DFT results

CuAlSiSe4 (I-4) was studied in DFT (PBE) (remark: doubtful), where its harmonic mean of the directional hole effective masses equals 0.496 m_e. Within DFT (PBE), wurtzite boron nitride is found to have an average volume per atom of 6.0 A^3/atom. In the lab, BN (F-43m) shows a volume of 5.91 Å³/atom (diffraction). Within DFT-LDA, SiI3 (C2/m) is found to have an average volume per atom of 38.4 A^3/atom. As measured, SiI3 (R-3) has a volume of 40.90 Å³/atom (173 K, diffraction). Within PBE+D3, MgCdZnO3 (P3m1) (remark: without LO-TO splitting) is found to have a highest Γ-point phonon frequency of 588 cm⁻¹. NaK5Se3 (P-62m) was studied in MS2 (remark: doubtful: it includes the strain energy of another functional's geometry), where its formation energy from the elements equals -0.99 eV/atom. BST50 (Fm-3m) was studied in DFT-LDA, where its theoretical bandgap equals 1.85 eV. In experiments on BaSrTi2O6 (alloy, Pm-3m), the band gap is 3.46 eV (film, optical absorption edge). Within DFT (PBE), zinc-blende ZnTe is found to have a calculated density of 5.433 g cm⁻³, a mean NN distance of 2.676 Å, a lattice constant a of 6.179 Å and a minimum pair distance r_min around Zn sites of 2.676 Å. Experimentally, it has a density of 5.636 g/cm³ (cubic, single crystal, 298 K) and a = 6.09 Å (zincblende, 300 K). Within DFT (PBE), VSSe (P-6m2) (on the lattice of NbSSe) is found to have a DOS within ~0.2 eV of EF of 0.444 states/eV per atom, a spin polarization near the Fermi level of -57.00 % and a largest single-site spin moment (m_max) of 1.218 μ_B.